Ag1 Ga1 S2 in R-3m, no. 166, +1.5% shear strain between [11-20] and [1-100] | HISS | computed smallest direct gap: 2.780 eV [measured: unstrained Ag1 Ga1 S2 (I-42d): band gap = 2.62 eV (298 K)]
Ag1 Mn1 Te2 Tl1 in F222, no. 22, at 2 GPa | DFT-PBEsol | volume: 25.3 Å³ per atom
Sr3ZrTi2O9 in P-3m1 | rigid-ion Morse (force field) | shear modulus (Hill average): 92.40 GPa | Young's modulus (Hill average): 234.7 GPa | elastic constant C11: 297.7 GPa | elastic constant C12: 110.1 GPa | elastic constant C13: 102.4 GPa | elastic constant C33: 307.3 GPa
Pb4GeS5 in I4, -2.4% biaxial strain in the (001) plane | AM05 | computed smallest direct gap: 0.669 eV
Gd1 Lu5 N6 in C2/m, no. 12 | DFT-r2SCAN | energy of formation: -2.02 eV per atom
Cu1 Mn1 O3 Se1 Sr2 in P4/nmm, no. 129 | DFT-r2SCAN | density: 5.665 g/cm³ | mean distance to the nearest neighbour: 2.228 Å | lattice constant a: 3.894 Å | lattice constant c: 16.27 Å | mean distance from the Mn site to its 5 nearest neighbours: 1.968 Å
Co1 Fe1 Ni6 in Cmcm, no. 63 | DFT-HSE06 | density of states within about 0.4 eV of the Fermi level: 0.329 states/eV per atom | spin polarisation near the Fermi level: -37.63 % | largest spin moment on one atom: 3.396 μB
Mg2SiO4 in I4/mmm | DFT-PBEsol | bulk modulus: 195 GPa [measured: Mg2SiO4 (olivine, Pnma): bulk modulus = 129 GPa (single crystal, Brillouin scattering)]
Rh1 Ti1 in P4/mmm, no. 123 | rSCAN | mean Fermi velocity: 3.542 10⁵ m/s
Pd1 Ru3 Ti8 in P4/mmm, no. 123 | PET-OMat-S (machine-learned potential) | bulk modulus: 151 GPa
Cd1 Cr1 O2 in R-3m, no. 166 | PET-OMat-S (machine-learned potential) | elastic constant C44: 13.13 GPa | Poisson's ratio (Hill average): 0.352
C10H14FeN4O12 in P-1, no. 2, at 8 GPa | TASK | net moment: 0.10 μB per atom
Fe1 Ni2 S4 in C2/m, no. 12, on the lattice of FeV2S4 | DFT-PBEsol | longitudinal speed of sound in a polycrystal: 5.483 km/s | transverse speed of sound in a polycrystal: 2.885 km/s | elastic Debye temperature: 402.1 K
CaFeIrGe2 in I-4m2, +1.5% biaxial strain in the (100) plane | DFT-PBEsol | computed band gap: 0.00 eV
Al1 Pu3 in P4mm, no. 99 | r2SCAN-L | density of states within about 0.4 eV of the Fermi level: 1.679 states/eV per atom | largest spin moment on one atom: 4.103 μB
Ba2 Fe3 O5 in Immm, no. 71 | SevenNet-0 (machine-learned potential) | lowest optical phonon at the zone centre (negative if imaginary): 55.75 cm⁻¹